{"formula": "FeRu3Si4", "sg": "R3", "xc": "r²SCAN", "formation enthalpy [eV/atom]": -0.5}
{"formula": "CsTlZnSiTe4", "sg": "Fdd2", "xc": "HSE", "formation enthalpy [eV/atom]": -0.5}
{"formula": "Y3O4F", "sg": "Cc", "xc": "r²SCAN", "formation enthalpy [eV/atom]": -3.8}
{"formula": "CaP3NOF18", "sg": "P1", "xc": "r2SCAN+rVV10", "formation enthalpy [eV/atom]": -2.8}
{"formula": "Cu3TaTe3S", "sg": "R3m", "xc": "r2SCAN+rVV10", "formation enthalpy [eV/atom]": -0.4}
{"formula": "PaUTi", "sg": "C2/m", "xc": "r²SCAN", "formation enthalpy [eV/atom]": 0.0}
{"formula": "TlPO3", "sg": "P21/c", "xc": "r²SCAN", "formation enthalpy [eV/atom]": -2.0}
{"formula": "Sc3Se4", "sg": "Pm-3m", "xc": "r²SCAN", "formation enthalpy [eV/atom]": -1.8}
{"formula": "MgMo2N3", "sg": "P6_3/mmc", "xc": "r²SCAN", "formation enthalpy [eV/atom]": -0.8}
{"formula": "B3O3F3", "sg": "R-3c", "xc": "r2SCAN+rVV10", "formation enthalpy [eV/atom]": -2.7, "experiment": "B3O3F3 (phase not stated): formation enthalpy -2454 kJ/mol (298.15 K, solution calorimetry)"}
{"formula": "LaTiS3", "sg": "Pnma", "xc": "r²SCAN", "formation enthalpy [eV/atom]": -2.1}
{"formula": "vanadium dioxide (VO2)", "sg": "I-4m2", "xc": "r²SCAN", "formation enthalpy [eV/atom]": -2.4, "experiment": "VO2 (P21/c): formation enthalpy -172 kcal/mol (298 K)"}
{"formula": "CdZn3Se4", "sg": "C2", "xc": "r2SCAN+rVV10", "formation enthalpy [eV/atom]": -0.8}
{"formula": "VTc7", "sg": "P-6m2", "xc": "r²SCAN", "formation enthalpy [eV/atom]": 0.0}
{"formula": "AuIn5S8", "sg": "F-43m", "xc": "r²SCAN", "formation enthalpy [eV/atom]": -0.7}
{"formula": "RbSnSb", "sg": "P6_3mc", "xc": "HSE", "formation enthalpy [eV/atom]": -0.4}
{"formula": "cadmium aluminate (CdAl2O4)", "sg": "R-3", "xc": "r²SCAN", "formation enthalpy [eV/atom]": -2.7, "experiment": "CdAl2O4 (cubic): formation enthalpy -1916.9 kJ/mol, or -2.8382 eV/atom (298 K)"}
{"formula": "La4ON2", "sg": "R-3m", "xc": "vdW-DF3-opt2", "formation enthalpy [eV/atom]": -1.8}
{"formula": "Fe8Co3Au", "sg": "P4/nmm", "xc": "r²SCAN", "formation enthalpy [eV/atom]": -0.1}
{"formula": "NbO2I", "sg": "Ama2", "xc": "r2SCAN+rVV10", "formation enthalpy [eV/atom]": -2.2}
{"formula": "Pb3Cu8ZnO8", "sg": "P2", "xc": "r2SCAN+U", "formation enthalpy [eV/atom]": -0.9}
{"formula": "ordered Hg0.75Zn0.25S", "sg": "I-42m", "xc": "r²SCAN", "formation enthalpy [eV/atom]": -0.4}
{"formula": "ordered Hf0.5Ti0.5SnO3", "sg": "R3", "xc": "r²SCAN", "formation enthalpy [eV/atom]": -2.6}
{"formula": "Sc2Sb3Te", "sg": "P4mm", "xc": "r²SCAN", "formation enthalpy [eV/atom]": -0.7}
{"formula": "gallium vanadate (GaVO4)", "sg": "Pa-3", "xc": "r²SCAN", "formation enthalpy [eV/atom]": -2.3}
{"formula": "Mg5Mo4Re2O24", "sg": "P-1", "xc": "r²SCAN", "formation enthalpy [eV/atom]": -2.3}
{"formula": "Ru8Ga4Sn9", "sg": "C2/c", "xc": "r²SCAN", "formation enthalpy [eV/atom]": -0.2}
{"formula": "SrCdO2", "sg": "R-3m", "xc": "r²SCAN", "formation enthalpy [eV/atom]": -1.9}
{"formula": "tetragonal silicon disulfide", "xc": "r2SCAN+rVV10", "formation enthalpy [eV/atom]": -0.7, "experiment": "SiS2 (Ibam): formation enthalpy -250 kJ/mol, or -0.88 eV/atom (298 K, thermochemical tables)"}
{"formula": "MgTi2N3", "sg": "P-3m1", "xc": "r²SCAN", "formation enthalpy [eV/atom]": -1.7}
{"formula": "zirconium disilicide (ZrSi2)", "sg": "P4_2/nmc", "xc": "r²SCAN", "formation enthalpy [eV/atom]": -0.7, "experiment": "ZrSi2 (C49, Cmcm): formation enthalpy -159 kJ/mol (298 K)"}
{"formula": "ZnFeOF3", "sg": "P2_1/m", "xc": "r2SCAN+U", "formation enthalpy [eV/atom]": -2.3}